Computed values

crystal; symmetry; system; functional; remark; result; experimental value
BiRuSe; P21/c; holes; r²SCAN with spin–orbit coupling; The undoped crystal's own electrons and holes change the coefficient by 10 μV/K or more up to 10¹⁹ per cm³ at 600 K and up to 10²⁰ at 900 K, and the second set's often at heavier doping and lower temperature too. Those values, of which some even have their sign reversed, hang on the gap, and on giving electrons and holes the same relaxation time. r2SCAN usually makes a gap too narrow. HSE06 gives these bands a gap of 0.80 eV; "thermoelectric power (TEP) at 900 K with doping of 1e+18 per cubic centimetre -136 μV K⁻¹; thermoelectric power (TEP) at 900 K with doping of 1e+19 per cubic centimetre -65 μV K⁻¹; thermoelectric power (TEP) at 900 K with doping of 1e+20 per cubic centimetre 280 μV K⁻¹; thermoelectric power (TEP) at 900 K with doping of 1e+21 per cubic centimetre 174 μV K⁻¹"; -
CsH3Li2O3; No. 11; -; r2SCAN meta-GGA; -; "phonon cutoff frequency 3823 cm-1; ωLO,max at Γ 3823 cm-1; average phonon frequency 748 cm-1; Debye temperature from the mean phonon frequency 1436 K; max. phononic bandgap width 2811 cm-1; zero-point energy correction 139.2 meV atom⁻¹"; -
AlB14Li; No. 74; -; r2SCAN meta-GGA; -; "Li-projected mean phonon frequency 195 cm-1; Al-projected mean phonon frequency 319 cm-1; B-projected mean phonon frequency 709 cm-1"; -
CaNi2Si2; No. 139; -; r2SCAN meta-GGA; -; "root mean square atomic displacement (Ca, ∥ c, 298 K) 0.081 Å; √⟨u_⊥c²⟩ of Ca at 298 K 0.077 Å; root mean square atomic displacement (Ni, ∥ c, 298 K) 0.074 Å; √⟨u_⊥c²⟩ of Ni at 298 K 0.082 Å; root mean square atomic displacement (Si, ∥ c, 298 K) 0.082 Å; √⟨u_⊥c²⟩ of Si at 298 K 0.075 Å"; -
N12OP6Zn4; No. 217; mobile electrons; r²SCAN with spin–orbit coupling; -; "thermoelectric power (TEP) at 600 K with doping of 1e+18 per cubic centimetre -656 μV K⁻¹; thermoelectric power (TEP) at 600 K with doping of 1e+19 per cubic centimetre -458 μV K⁻¹; thermoelectric power (TEP) at 600 K with doping of 1e+20 per cubic centimetre -263 μV K⁻¹; thermoelectric power (TEP) at 600 K with doping of 1e+21 per cubic centimetre -84 μV K⁻¹"; -
ZnNiAl4O8; R3m; at 300 K; r²SCAN+U; -; "intragranular κ_lat along the a axis (grain size 100 nm) 4.7 W/(m K); lattice contribution to the thermal conductivity along b within one grain of size 100 nm 4.7 W/(m K); lattice thermal conductivity along the c axis within a single 100 nm grain 3.8 W/(m K)"; -
NbV2O6; P1; at 600 K; r²SCAN+U; -; "lattice thermal conductivity κL in the a direction 4.9 W/(m K); b-axis lattice thermal conductivity 4.1 W/(m K); lattice thermal conductivity along [001] 4.6 W/(m K)"; -
Zn2Sn2Sb3As; C2; -; HSE06 with spin–orbit coupling; -; "undoped σ/τ along the least conducting axis at 300 K 0.00051 ×10¹⁸ per Ω m s; undoped σ/τ along the least conducting axis at 600 K 0.047 ×10¹⁸ per Ω m s; undoped σ/τ along the least conducting axis at 900 K 0.31 ×10¹⁸ per Ω m s"; -
Cs2LiNbS4; No. 2; p-type transport; HSE06 with spin–orbit coupling; -; "thermoelectric power (TEP) at 300 K with doping of 1e+18 per cubic centimetre 651 μV K⁻¹; thermoelectric power (TEP) at 300 K with doping of 1e+19 per cubic centimetre 453 μV K⁻¹; thermoelectric power (TEP) at 300 K with doping of 1e+20 per cubic centimetre 259 μV K⁻¹; thermoelectric power (TEP) at 300 K with doping of 1e+21 per cubic centimetre 101 μV K⁻¹"; -
Sn3GeO8; Immm; -; r2SCAN meta-GGA; -; "slope of Eg(T) at T = 300 K -0.51 meV/K; zero-point motion correction to the bandgap -395 meV; band-gap renormalisation ΔEg at T = 300 K -467 meV; band gap shift ΔEg at 300 K relative to 0 K -72 meV; average high-frequency dielectric constant ε∞ 4.10"; -
As4GeSe8; No. 216; -; r²SCAN+rVV10 and r²SCAN; -; "highest electromechanical coupling k² in the thickness-shear mode 2.2 %; highest e31,f under substrate clamping 0.33 C/m2; (e31,f²/ε)_max 0.4 GPa"; -
pseudobrookite-type magnesium dititanate; -; -; r2SCAN meta-GGA; -; "average linear thermal expansion coefficient at 300 K 7.0 ppm/°C; mean coefficient of linear thermal expansion from 300 to 1000 K 8.7 ppm/°C; coefficient of thermal expansion at 300 K in the full quasiharmonic approximation 7.2 ppm/°C; Grüneisen parameter γ at 300 K 1.35; thermal pressure coefficient at 300 K 3.6 MPa/K; volumetric expansion from zero-point vibrations relative to the static lattice 0.82 % of volume"; linear thermal expansion coefficient = 10.2 10⁻⁶/K (pseudobrookite, 298 to 873 K, in situ neutron powder diffraction)